Relaxed structures from a DFT study of interstitial N in Ga2O3 (C2/m)

They can include metastable forms and reference structures, such as a clean host or a free molecule. Learned potentials proposed many of the starting structures, and made any amorphous part.

A periodic cell (Ga32NO48, charge -3), relaxed in r2SCAN with forces of up to 0.16 eV/Å left:
81
Lattice="7.5168 1.5199 -5.6385 -6.1282 7.5993 -0.0024 4.7396 7.5993 5.6432" pbc="T T T"
O 3.469 6.575 -5.384
Ga 5.176 3.003 -4.588
Ga 5.195 6.076 -4.604
O 3.265 4.537 -4.465
O 7.172 2.956 -4.424
O 1.072 7.498 -4.34
Ga 8.03 4.543 -4.065
Ga 2.119 5.945 -4.109
Ga 2.038 9.042 -4.1
O 4.966 7.632 -3.478
O 5.045 1.45 -3.434
O 5.407 4.538 -3.407
O 2.504 6.077 -2.25
O 8.638 7.554 -2.308
O 2.511 9.087 -2.309
O 2.439 12.133 -2.3
O 2.504 3.039 -2.233
Ga -0.706 6.078 -1.768
Ga 5.399 7.599 -1.708
Ga -0.715 9.085 -1.659
Ga 5.482 10.681 -1.673
Ga 5.466 4.531 -1.604
O 6.402 9.087 -1.453
O 0.208 4.529 -1.405
O 6.391 6.094 -1.359
O 0.296 7.577 -1.409
O 0.291 10.585 -1.339
N 6.433 12.172 -1.293
Ga 8.34 9.055 -1.155
Ga 2.128 1.583 -1.083
Ga 2.147 4.556 -1.121
Ga 8.31 6.049 -1.11
Ga 2.185 7.584 -1.122
Ga 2.195 10.596 -1.133
O -1.988 6.254 -0.455
O 4.065 4.553 -0.384
O 4.057 7.585 -0.416
O 10.252 8.988 -0.441
O -2.06 9.186 -0.383
O 4.022 10.591 -0.441
O 4.038 13.656 -0.446
O 1.961 3.08 0.341
O 2.01 6.067 0.294
O 8.137 7.441 0.289
O -4.114 7.742 0.282
O 1.992 9.087 0.295
O 1.972 12.127 0.285
O 8.184 10.004 0.414
Ga 3.89 6.075 1.006
Ga -2.221 7.638 0.98
Ga 3.875 9.134 0.986
Ga -2.264 10.65 1.05
Ga 3.812 12.155 0.986
Ga 3.905 15.163 0.961
O -0.357 4.616 1.24
O 5.804 6.111 1.341
O -0.3 7.665 1.343
O 5.752 9.172 1.325
O -0.316 10.671 1.351
Ga 6.801 7.678 1.544
O 5.561 12.134 1.517
Ga 0.647 6.105 1.561
Ga 6.84 10.733 1.554
Ga 0.717 9.174 1.687
Ga 0.685 12.191 1.658
O 3.502 7.603 2.128
O 3.368 10.609 2.144
O 3.441 13.698 2.15
O 3.532 4.588 2.177
O -2.586 9.117 2.179
O 1.137 15.314 3.33
O 1.21 9.117 3.445
O 1.251 12.211 3.389
Ga 4.017 7.604 3.894
Ga 3.894 10.648 3.9
Ga -2.032 12.146 3.962
O -1.073 13.729 4.119
O 4.952 9.164 4.165
Ga 0.862 13.793 4.448
Ga 0.713 10.731 4.732
O 2.605 10.638 5.271

A periodic cell (Ga32NO48, charge -1), relaxed in r2SCAN with forces of up to 0.29 eV/Å left:
81
Lattice="7.5168 1.5199 -5.6385 -6.1282 7.5993 -0.0024 4.7396 7.5993 5.6432" pbc="T T T"
O 3.453 6.104 -5.312
Ga 5.303 3.027 -4.643
Ga 5.312 6.084 -4.646
O 7.22 3.014 -4.323
O 1.079 7.542 -4.332
Ga 2.015 5.96 -4.059
Ga 2.074 9.068 -4.045
O 4.988 1.504 -3.48
O 4.967 4.549 -3.49
O 4.964 7.615 -3.486
O 2.633 3.015 -2.26
O 2.629 6.092 -2.268
O 8.682 7.607 -2.252
O 2.538 9.113 -2.27
O 2.557 12.147 -2.264
Ga 5.415 4.55 -1.721
Ga -0.688 6.044 -1.736
Ga 5.429 7.587 -1.72
Ga -0.689 9.097 -1.713
Ga 5.405 10.617 -1.745
O 6.405 6.066 -1.373
O 0.305 7.572 -1.446
O 6.418 9.108 -1.428
O 0.281 10.632 -1.385
N 6.419 12.168 -1.304
Ga 2.191 4.558 -1.158
Ga 2.215 1.529 -1.109
O 0.227 4.564 -1.088
Ga 8.324 6.077 -1.103
Ga 2.215 7.583 -1.12
Ga 8.327 9.123 -1.08
Ga 2.198 10.638 -1.102
O 4.095 4.556 -0.403
O -2.031 6.101 -0.409
O 4.096 7.605 -0.408
O -2.017 9.117 -0.401
O 10.228 9.114 -0.404
O 4.064 10.603 -0.419
O 4.06 13.713 -0.421
O 6.091 12.162 0.136
O 2.037 3.023 0.299
O 2.041 6.09 0.298
O -4.101 7.6 0.295
O 8.14 7.615 0.307
O 2.013 9.11 0.289
O 8.185 10.607 0.333
O 2.045 12.156 0.292
Ga 3.922 6.087 0.975
Ga -2.201 7.595 0.978
Ga 3.897 9.123 0.993
Ga -2.214 10.647 0.975
Ga 3.998 12.156 1.006
Ga 3.903 15.19 0.994
O 5.831 6.096 1.345
O -0.29 7.601 1.313
O 5.806 9.165 1.324
O -0.308 10.66 1.421
O -0.329 4.554 1.48
Ga 0.694 3.026 1.594
Ga 0.706 6.072 1.601
Ga 6.809 7.645 1.616
Ga 0.704 9.121 1.614
Ga 6.755 10.739 1.591
Ga 0.738 12.187 1.612
O 3.536 4.574 2.13
O 3.564 7.601 2.149
O -2.572 9.116 2.126
O 3.465 10.62 2.156
O 5.603 12.141 2.213
O 3.486 13.691 2.155
O 1.2 9.096 3.378
O 1.211 12.186 3.384
O 1.164 15.207 3.384
Ga 4.036 7.63 3.924
Ga 4.063 10.682 3.897
Ga -2.112 12.199 3.892
O 5.042 9.148 4.193
O -1.097 13.708 4.204
Ga 0.876 10.642 4.518
Ga 0.814 13.681 4.556
O 2.715 10.629 5.23

A periodic cell (Ga32NO48, charge +1), relaxed in r2SCAN with forces of up to 0.44 eV/Å left:
81
Lattice="7.5168 1.5199 -5.6385 -6.1282 7.5993 -0.0024 4.7396 7.5993 5.6432" pbc="T T T"
O 3.425 6.034 -5.304
Ga 5.328 3 -4.587
Ga 5.311 6.036 -4.601
O 7.22 3.015 -4.263
O 1.112 7.557 -4.266
Ga 8.187 4.542 -3.996
Ga 2.104 9.097 -4.016
Ga 2.162 6.076 -3.92
O 4.935 7.549 -3.459
O 4.959 1.501 -3.427
O 4.949 4.53 -3.424
O 2.561 3.042 -2.212
O 2.627 6.06 -2.166
O 8.629 7.564 -2.218
O 2.544 9.132 -2.232
O 2.605 12.186 -2.235
Ga 5.474 7.578 -1.718
Ga -0.675 9.101 -1.669
Ga 5.423 10.572 -1.682
Ga 5.39 4.529 -1.641
Ga -0.686 6.05 -1.645
O 0.318 4.53 -1.397
O 0.308 7.576 -1.388
O 6.454 9.085 -1.39
O 0.293 10.634 -1.358
O 6.398 6.038 -1.343
O 6.565 11.988 -1.332
Ga 2.2 1.48 -1.094
Ga 2.197 7.629 -1.077
Ga 2.214 10.645 -1.061
Ga 5.637 13.514 -1.105
Ga 2.2 4.541 -1.023
Ga 8.318 6.071 -1.028
Ga 8.356 9.088 -1.042
O -2.025 6.042 -0.357
O 4.109 7.675 -0.435
O -2.041 9.08 -0.393
O 10.245 9.053 -0.361
O 4.099 10.674 -0.367
O 4.086 4.556 -0.254
O 4.057 13.672 -0.241
O 2.026 6.103 0.327
O -4.082 7.568 0.321
O 2.042 9.135 0.335
O 2.013 12.146 0.344
O 2.026 3.018 0.351
O 8.15 7.573 0.355
O 8.22 10.592 0.356
Ga 3.958 6.252 0.849
Ga -2.209 7.536 1.019
Ga 3.94 9.185 1.026
Ga -2.215 10.483 0.993
Ga 3.881 12.169 1.11
Ga 3.905 15.185 1.092
O -0.299 4.553 1.349
O -0.302 7.603 1.343
O 5.851 9.15 1.348
O 5.851 12.197 1.313
O 5.79 6.064 1.397
O -0.327 10.619 1.405
Ga 0.681 6.086 1.636
Ga 6.805 7.603 1.645
Ga 6.861 10.661 1.637
Ga 0.723 9.106 1.659
Ga 0.685 12.146 1.655
O 3.626 7.668 2.145
O -2.58 9.006 2.193
O 3.572 10.653 2.22
O 3.532 13.674 2.253
O 3.338 5.254 2.473
N -2.622 11.639 2.648
O 1.266 9.056 3.41
O 1.189 12.119 3.421
O 1.177 15.167 3.403
Ga 4.033 7.505 3.933
Ga 4.085 10.584 3.982
O 5.037 9.043 4.262
O -1.053 13.599 4.289
Ga 0.935 10.569 4.567
Ga 0.858 13.655 4.568
O 2.752 10.608 5.297

A periodic cell (Ga32NO48, charge +1, atomic moments summing to 1.6 μB), relaxed in r2SCAN with forces of up to 0.80 eV/Å left:
81
Lattice="7.5168 1.5199 -5.6385 -6.1282 7.5993 -0.0024 4.7396 7.5993 5.6432" pbc="T T T"
O 3.431 6.05 -5.295
Ga 5.337 3.004 -4.592
Ga 5.335 6.037 -4.598
O 7.234 3.008 -4.28
O 1.118 7.545 -4.296
Ga 8.217 4.526 -3.977
Ga 2.103 9.083 -4.014
Ga 2.158 6.059 -3.921
O 4.962 7.55 -3.454
O 4.966 1.498 -3.445
O 4.962 4.53 -3.43
O 2.584 3.035 -2.19
O 2.646 6.06 -2.174
O 8.58 7.592 -2.182
O 2.552 9.129 -2.233
O 2.534 12.157 -2.197
Ga -0.676 6.053 -1.654
Ga 5.479 7.591 -1.707
Ga -0.67 9.094 -1.694
Ga 5.415 10.601 -1.678
Ga 5.399 4.537 -1.65
O 0.322 4.535 -1.374
O 0.314 7.579 -1.417
O 6.432 9.111 -1.369
O 0.275 10.627 -1.352
O 6.386 6.049 -1.325
O 6.529 12.018 -1.261
Ga 5.661 13.585 -1.159
Ga 2.199 1.482 -1.082
Ga 2.199 7.626 -1.084
Ga 2.208 4.548 -1.02
Ga 8.303 6.066 -1.03
Ga 8.333 9.103 -1.02
Ga 2.194 10.639 -1.049
O -2.015 6.041 -0.36
O 4.114 7.671 -0.419
O -2.023 9.056 -0.402
O 10.237 9.062 -0.364
O 4.091 10.669 -0.36
O 4.102 4.547 -0.252
O 4.079 13.662 -0.274
O 2.024 6.139 0.289
O -4.072 7.57 0.325
O 2.05 9.131 0.335
O 2.073 3.017 0.379
O 8.154 7.568 0.37
O 8.214 10.598 0.375
O 2.019 12.155 0.365
Ga 3.967 6.252 0.858
Ga -2.139 10.451 0.934
Ga -2.186 7.523 1.025
Ga 3.941 9.182 1.032
Ga 3.899 12.16 1.098
Ga 3.911 15.179 1.076
O -0.278 7.586 1.343
O -0.271 4.538 1.36
O 5.78 6.059 1.419
O 5.846 9.135 1.376
O -0.292 10.599 1.397
O 5.845 12.172 1.39
Ga 0.713 6.069 1.648
Ga 6.809 7.591 1.656
Ga 0.741 9.087 1.667
Ga 6.861 10.647 1.665
Ga 0.684 12.143 1.666
O 2.99 5.089 2.24
O 3.585 7.647 2.151
O -2.542 9.025 2.18
O 3.558 10.649 2.222
O 3.542 13.67 2.239
N -2.531 11.678 2.609
O 1.241 9.073 3.431
O 1.17 12.124 3.435
O 1.19 15.172 3.415
Ga 4.018 7.562 3.935
Ga 4.074 10.61 3.982
O -1.06 13.659 4.235
O 5.04 9.073 4.254
Ga 0.91 10.583 4.589
Ga 0.861 13.662 4.576
O 2.743 10.616 5.295

A periodic cell (Ga32NO48, charge +3), relaxed in r2SCAN with forces of up to 0.40 eV/Å left:
81
Lattice="7.5168 1.5199 -5.6385 -6.1282 7.5993 -0.0024 4.7396 7.5993 5.6432" pbc="T T T"
O 3.42 6.099 -5.297
Ga 5.244 3.025 -4.528
Ga 5.245 6.123 -4.537
O 1.106 7.663 -4.251
O 7.132 3.09 -4.224
Ga 2.066 6.119 -4.006
Ga 2.085 9.214 -3.95
O 4.915 1.52 -3.375
O 4.866 4.586 -3.437
O 4.895 7.658 -3.418
N 3.475 11.034 -3.256
O 3.201 11.889 -2.448
O 2.632 3.039 -2.226
O 2.528 6.083 -2.228
O 8.729 7.593 -2.174
O 2.504 9.119 -2.137
Ga 5.495 4.591 -1.731
Ga -0.687 6.034 -1.655
Ga 5.429 7.623 -1.666
Ga -0.673 9.107 -1.636
O 6.483 6.11 -1.434
O 6.47 9.125 -1.369
O 0.315 10.655 -1.383
Ga 5.547 10.67 -1.408
O 6.454 12.222 -1.371
O 0.261 4.447 -1.275
O 0.276 7.567 -1.324
Ga 2.259 1.538 -1.068
Ga 2.275 4.574 -1.118
Ga 2.189 7.544 -1.03
Ga 8.395 9.155 -1.041
Ga 8.28 6.261 -0.865
Ga 2.103 10.475 -0.819
O 4.155 4.62 -0.416
O -2.04 6.077 -0.366
O 4.065 13.666 -0.391
O -1.956 3.07 -0.318
O 4.106 7.606 -0.344
O -1.983 9.149 -0.262
O 10.225 9.123 -0.308
O 4.056 10.619 -0.346
O 2.011 12.17 0.222
O 2.077 3.065 0.265
O 8.164 10.674 0.345
O 2.044 6.059 0.363
O -4.078 7.649 0.367
O 8.173 7.658 0.43
O 2.014 9.034 0.425
Ga 0.244 3.065 0.564
Ga -2.172 7.522 0.941
Ga -2.074 10.791 0.872
Ga 3.941 12.201 0.986
Ga 3.948 6.123 1.061
Ga 3.942 9.082 1.053
Ga 3.953 15.238 1.108
O -0.356 4.554 1.43
O 5.873 6.089 1.353
O 5.827 9.164 1.397
O -0.254 10.627 1.394
O 5.825 12.171 1.371
O -0.332 7.578 1.473
Ga 0.714 6.027 1.691
Ga 6.803 7.635 1.706
Ga 0.691 9.08 1.74
Ga 6.853 10.671 1.674
Ga 0.733 12.17 1.67
O 3.449 10.667 2.074
O 3.621 4.558 2.154
O 3.591 13.663 2.203
O 3.617 7.623 2.258
O -2.67 9.212 2.363
O 1.239 12.169 3.433
O 1.245 9.161 3.476
O 1.166 15.224 3.464
Ga 3.861 10.652 3.796
Ga -2.099 12.204 3.942
Ga 4.062 7.646 4.048
O -1.088 13.704 4.268
O 4.994 9.255 4.375
Ga 0.833 10.682 4.628
Ga 0.807 13.687 4.593

A periodic cell (Ga32NO48, charge -2, atomic moments summing to 0.8 μB), relaxed in r2SCAN with forces of up to 0.38 eV/Å left:
81
Lattice="7.5168 1.5199 -5.6385 -6.1282 7.5993 -0.0024 4.7396 7.5993 5.6432" pbc="T T T"
O 3.439 6.107 -5.31
Ga 5.304 6.086 -4.653
Ga 5.292 3.034 -4.644
O 7.22 3.014 -4.342
O 1.072 7.54 -4.318
Ga 1.978 5.935 -4.045
Ga 2.072 9.067 -4.05
O 4.985 1.505 -3.483
O 4.964 4.552 -3.485
O 4.964 7.618 -3.488
O 2.623 3.02 -2.271
O 2.656 6.097 -2.267
O 8.668 7.612 -2.253
O 2.527 9.105 -2.273
O 2.553 12.144 -2.27
Ga -0.661 5.996 -1.766
Ga 5.414 4.544 -1.711
Ga 5.437 7.592 -1.722
Ga -0.685 9.079 -1.713
Ga 5.44 10.664 -1.721
O 0.305 7.547 -1.45
O 0.295 10.621 -1.451
O 6.402 6.064 -1.356
O 6.418 9.115 -1.424
Ga 2.17 4.558 -1.165
Ga 2.213 1.533 -1.109
Ga 8.333 6.073 -1.108
Ga 2.218 7.581 -1.119
Ga 8.326 9.131 -1.083
Ga 2.202 10.637 -1.1
O 0.194 4.541 -0.948
O 4.086 4.552 -0.404
O -2.021 6.105 -0.415
O 4.103 7.598 -0.407
O -2.02 9.115 -0.413
O 10.231 9.109 -0.403
O 4.061 10.588 -0.436
O 4.067 13.725 -0.436
O 2.04 3.017 0.304
O 2.037 6.095 0.298
O -4.106 7.596 0.289
O 8.135 7.621 0.3
O 2.014 9.1 0.291
O 8.173 10.606 0.336
O 6.023 12.144 0.332
O 2.066 12.159 0.286
Ga 3.927 6.071 0.979
Ga -2.203 7.6 0.974
Ga 3.896 9.12 0.987
Ga -2.21 10.647 1.015
Ga 4.047 12.167 1.021
Ga 3.899 15.195 0.984
O -0.291 7.612 1.32
O 5.802 9.176 1.331
O -0.262 10.668 1.266
O 5.842 6.093 1.359
O -0.348 4.559 1.543
Ga 0.685 3.031 1.589
Ga 0.698 6.075 1.598
Ga 6.809 7.654 1.612
Ga 0.705 9.134 1.635
Ga 6.7 10.787 1.597
Ga 0.762 12.185 1.62
O 3.514 4.59 2.135
O 3.582 7.593 2.144
O -2.595 9.096 2.123
O 3.471 10.618 2.146
O 3.447 13.713 2.142
O 5.517 12.202 2.454
O 1.266 9.08 3.376
O 1.275 12.197 3.38
O 1.155 15.216 3.382
Ga 4.039 7.619 3.922
N -0.982 10.643 3.879
Ga 4.054 10.691 3.899
Ga -2.064 12.152 3.919
O 5.035 9.149 4.189
O -1.088 13.702 4.216
Ga 0.822 10.639 4.543
Ga 0.828 13.676 4.549
O 2.696 10.629 5.233

A periodic cell (Ga32NO48, atomic moments summing to 0.8 μB), relaxed in r2SCAN with forces of up to 0.24 eV/Å left:
81
Lattice="7.5168 1.5199 -5.6385 -6.1282 7.5993 -0.0024 4.7396 7.5993 5.6432" pbc="T T T"
O 3.462 6.046 -5.283
Ga 5.349 3 -4.596
Ga 5.351 6.04 -4.596
O 7.24 3.006 -4.283
O 1.112 7.558 -4.267
Ga 8.221 4.528 -3.978
Ga 2.142 6.06 -3.962
Ga 2.107 9.084 -4.01
O 4.973 1.496 -3.442
O 4.986 4.528 -3.433
O 4.982 7.549 -3.449
O 2.59 3.024 -2.196
O 2.625 6.062 -2.206
O 8.528 7.587 -2.169
O 2.552 9.128 -2.23
O 2.513 12.149 -2.195
Ga -0.673 6.047 -1.652
Ga 5.488 7.584 -1.697
Ga -0.699 9.095 -1.675
Ga 5.433 10.605 -1.672
Ga 5.394 4.534 -1.646
O 0.315 4.521 -1.385
O 0.299 7.585 -1.411
O 0.27 10.621 -1.36
Ga 5.564 13.544 -1.352
O 6.387 6.039 -1.314
O 6.429 9.106 -1.339
O 6.537 12.009 -1.206
Ga 2.191 1.483 -1.061
Ga 2.195 7.617 -1.095
Ga 2.205 4.548 -1.039
Ga 8.31 6.062 -1.021
Ga 8.334 9.103 -1.016
Ga 2.186 10.634 -1.045
O -2.012 6.043 -0.359
O 4.109 7.658 -0.423
O -2.035 9.079 -0.369
O 10.24 9.053 -0.375
O 4.091 10.67 -0.364
O 4.082 4.558 -0.287
O 4.078 13.662 -0.271
O 2.031 3.004 0.343
O 1.997 6.137 0.255
O -4.068 7.558 0.336
O 2.047 9.135 0.323
O 8.158 7.572 0.382
O 8.229 10.593 0.383
O 2.019 12.153 0.367
Ga 3.942 6.235 0.878
Ga -2.172 7.531 1.031
Ga 3.95 9.193 1.013
Ga -2.183 10.513 1.006
Ga 3.905 12.169 1.092
Ga 3.922 15.175 1.068
O -0.258 4.543 1.357
O 5.792 6.071 1.413
O -0.263 7.579 1.352
O 5.857 9.138 1.376
O -0.277 10.595 1.388
O 5.84 12.16 1.416
Ga 0.75 6.065 1.655
Ga 6.816 7.593 1.669
Ga 0.746 9.089 1.664
Ga 6.869 10.647 1.662
Ga 0.676 12.144 1.664
O 3.583 7.712 2.136
O -2.545 8.998 2.201
O 3.56 10.656 2.215
O 3.544 13.671 2.242
O 3.157 5.306 2.343
N -2.551 11.653 2.535
O 1.233 9.072 3.434
O 1.173 12.123 3.433
O 1.188 15.17 3.431
Ga 4.018 7.509 3.906
Ga 4.083 10.582 3.972
O 5.036 9.04 4.246
O -1.064 13.622 4.282
Ga 0.906 10.588 4.591
Ga 0.846 13.649 4.587
O 2.752 10.608 5.288

A periodic cell (Ga32NO48, charge +2, atomic moments summing to 0.8 μB), relaxed in r2SCAN with forces of up to 0.32 eV/Å left:
81
Lattice="7.5168 1.5199 -5.6385 -6.1282 7.5993 -0.0024 4.7396 7.5993 5.6432" pbc="T T T"
O 3.422 6.135 -5.26
Ga 1.584 9.15 -5.187
Ga 5.321 6.098 -4.568
Ga 5.248 3.097 -4.498
O 7.154 3.042 -4.24
O 1.067 7.659 -4.19
Ga 8.225 4.514 -3.932
Ga 2.104 6.129 -3.937
O 4.909 1.537 -3.392
O 4.901 4.611 -3.38
O 4.974 7.641 -3.399
N 2.748 8.492 -2.693
O 2.728 9.668 -2.656
O 2.535 2.984 -2.201
O 8.779 7.658 -2.154
O 2.508 5.968 -2.149
O 2.562 12.21 -2.144
Ga 5.44 4.583 -1.631
Ga -0.665 6.04 -1.603
Ga 5.483 7.605 -1.637
Ga -0.662 9.12 -1.645
Ga 5.468 10.678 -1.638
Ga 5.441 13.716 -1.582
O 0.336 7.588 -1.375
O 0.338 10.654 -1.404
O 0.272 4.483 -1.325
O 6.454 6.092 -1.303
O 6.436 9.143 -1.325
O 6.452 12.193 -1.339
Ga 2.296 1.48 -1.078
Ga 2.178 4.453 -1.016
Ga 8.375 6.142 -1.012
Ga 8.325 9.154 -0.991
Ga 2.158 7.389 -0.894
Ga 2.145 10.837 -0.855
O 4.069 7.598 -0.412
O 4.074 10.646 -0.374
O 4.103 4.523 -0.324
O -1.995 6.09 -0.302
O -1.985 9.112 -0.329
O 10.329 9.125 -0.289
O 4.103 13.689 -0.283
O 2.026 9.133 0.22
O -4.083 7.609 0.253
O 2.045 2.981 0.386
O 2.027 5.973 0.405
O 8.18 7.636 0.378
O 8.162 10.637 0.379
O 2.047 12.226 0.457
Ga 3.939 6.008 1.02
Ga 3.937 9.143 0.958
Ga -2.168 7.617 1.054
Ga -2.177 10.627 1.087
Ga 3.954 12.175 1.13
Ga 3.874 15.178 1.158
O 5.805 6.105 1.427
O -0.241 7.594 1.396
O 5.805 9.117 1.396
O -0.247 10.63 1.375
O 5.848 12.187 1.391
O -0.296 4.539 1.461
Ga 0.701 6.054 1.732
Ga 6.827 7.616 1.662
Ga 0.756 9.113 1.674
Ga 6.802 10.646 1.671
Ga 0.664 12.181 1.721
O 3.432 7.6 2.032
O -2.506 9.114 2.228
O 3.58 10.596 2.219
O 3.624 4.56 2.267
O 3.565 13.665 2.283
O 1.237 15.18 3.4
O 1.25 9.12 3.458
O 1.164 12.178 3.474
Ga 3.804 7.585 3.753
Ga 4.015 10.569 4.019
O 4.965 8.967 4.356
O -1.16 13.817 4.376
Ga 0.83 10.661 4.63
Ga 0.891 13.695 4.587
O 2.683 10.655 5.328

A periodic cell (Ga32NO48, charge -3), relaxed in r2SCAN with forces of up to 0.12 eV/Å left:
81
Lattice="7.5168 1.5199 -5.6385 -6.1282 7.5993 -0.0024 4.7396 7.5993 5.6432" pbc="T T T"
O 3.467 6.053 -5.265
Ga 5.407 3.057 -4.628
Ga 5.457 6.011 -4.597
O 7.335 3.068 -4.254
O 1.101 7.617 -4.313
Ga 2.089 6.092 -4.025
Ga 2.114 9.116 -3.96
Ga 8.525 4.491 -3.718
O 4.969 1.531 -3.523
O 5.057 7.544 -3.484
O 5.07 4.541 -3.432
N 4.073 11.945 -2.773
O 2.607 3.014 -2.291
O 2.578 6.124 -2.271
O 8.623 7.609 -2.175
O 2.572 9.142 -2.177
O 7.808 4.582 -1.956
Ga 5.218 10.754 -1.8
Ga 5.153 13.52 -1.838
Ga 5.705 4.58 -1.684
Ga -0.653 6.018 -1.7
Ga 5.375 7.753 -1.695
Ga -0.798 9.046 -1.739
O 0.297 7.573 -1.562
O 0.382 4.535 -1.416
O 6.326 9.248 -1.258
O 0.168 10.47 -1.254
O 6.388 12.188 -1.336
O 6.289 6.287 -1.176
Ga 2.365 4.553 -1.114
Ga 8.265 9.177 -1.068
Ga 2.226 1.525 -1.037
Ga 2.135 7.617 -1.029
Ga 8.189 6.146 -0.93
Ga 2.068 10.601 -0.918
O 4.205 4.656 -0.492
O -2.002 5.96 -0.411
O 4.035 7.728 -0.387
O -2.067 8.956 -0.441
O 10.222 9.148 -0.41
O 3.98 13.711 -0.353
O 3.974 10.649 -0.26
O 2.112 3.038 0.23
O 2.106 6.077 0.225
O -4.05 7.528 0.398
O 8.147 7.697 0.382
O 1.894 9.133 0.417
O 8.188 10.676 0.351
O 1.988 12.206 0.493
Ga 4.052 6.195 0.828
Ga -2.052 7.45 0.894
Ga 3.94 15.213 0.98
O -0.094 7.354 1.054
Ga 3.803 9.188 1.092
Ga 3.87 12.167 1.063
Ga -2.312 10.679 1.269
O -0.115 4.437 1.377
O 5.878 6.182 1.436
O 5.778 9.165 1.426
O -0.376 10.774 1.364
O 5.796 12.189 1.369
Ga 0.893 5.955 1.634
Ga 6.805 10.67 1.602
Ga 6.835 7.695 1.702
Ga 0.321 9.061 1.675
Ga 0.644 12.216 1.744
O 3.612 4.919 2.045
O -1.69 8.833 2.074
O 3.549 7.654 2.169
O 3.559 13.711 2.19
O 3.553 10.683 2.289
O 1.082 9.126 3.382
O 1.186 12.154 3.48
O 1.151 15.163 3.47
Ga 4.054 7.512 3.919
Ga 4.124 10.606 4.026
O 5.06 9.046 4.27
O -1.173 13.558 4.26
Ga 0.753 10.633 4.583
Ga 0.73 13.632 4.628
O 2.736 10.61 5.272

A periodic cell (Ga32NO48, charge -3), relaxed in r2SCAN with forces of up to 0.19 eV/Å left:
81
Lattice="7.5168 1.5199 -5.6385 -6.1282 7.5993 -0.0024 4.7396 7.5993 5.6432" pbc="T T T"
O 3.424 6.057 -5.267
Ga 5.318 6.056 -4.572
Ga 5.213 3.029 -4.521
O 1.064 7.636 -4.267
Ga 1.995 9.271 -4.167
Ga 2.08 6.116 -3.975
O 6.862 3.022 -3.626
O 4.774 1.453 -3.388
O 4.805 4.603 -3.379
O 5.079 7.547 -3.385
O 2.569 9.121 -2.284
O 2.555 12.116 -2.301
O 2.59 3.038 -2.185
O 2.551 6.103 -2.206
O 8.685 7.561 -2.223
Ga 5.484 4.523 -1.673
Ga -0.645 6.038 -1.672
Ga -0.723 9.11 -1.659
Ga 5.467 7.585 -1.598
Ga 5.438 10.652 -1.619
O 6.477 9.127 -1.514
O 0.353 4.525 -1.383
O 6.463 6.052 -1.373
O 0.31 7.601 -1.393
O 6.439 12.178 -1.328
Ga 8.371 6.021 -1.115
Ga 2.253 7.646 -1.062
Ga 8.361 9.094 -1.058
O 0.255 10.597 -1.149
Ga 2.226 10.616 -1.12
Ga 2.174 1.54 -0.987
Ga 2.272 4.58 -1.01
O -1.961 6.008 -0.367
O 4.114 13.682 -0.368
O 4.172 4.612 -0.344
O 4.113 7.574 -0.343
O -2.052 9.108 -0.32
O 10.205 9.134 -0.326
O 4.09 10.678 -0.345
N 0.455 1.493 -0.17
O 2.04 6.091 0.334
O 8.178 7.576 0.332
O 2.025 12.198 0.307
O 2.096 9.111 0.367
O 8.144 10.652 0.368
O 2.187 3.273 0.468
O -3.935 7.337 0.502
O 5.953 9.121 0.999
Ga 3.893 12.156 1.05
Ga 3.905 15.205 1.042
Ga 3.935 6.105 1.076
Ga -2.161 7.575 1.12
Ga -2.156 10.664 1.088
O -0.291 4.48 1.356
O 5.871 6.113 1.404
O -0.241 7.575 1.35
Ga 3.951 9.137 1.351
O 5.819 12.165 1.421
Ga 0.614 2.842 1.458
O -0.255 10.634 1.466
Ga 0.717 6.005 1.638
Ga 6.855 7.649 1.674
Ga 0.757 9.101 1.659
Ga 6.797 10.617 1.692
Ga 0.743 12.177 1.664
O -2.508 9.127 2.232
O 3.34 10.804 2.25
O 3.572 13.693 2.208
O 3.684 4.59 2.251
O 3.428 7.48 2.274
O 4.924 9.189 3.105
O 1.183 9.115 3.448
O 1.137 12.19 3.46
O 1.168 15.225 3.463
Ga -2.025 12.227 4.015
Ga 4.198 7.783 4.116
Ga 4.144 10.535 4.091
O -1.05 13.749 4.315
Ga 0.839 10.644 4.595
Ga 0.863 13.693 4.649
O 2.689 10.625 5.316
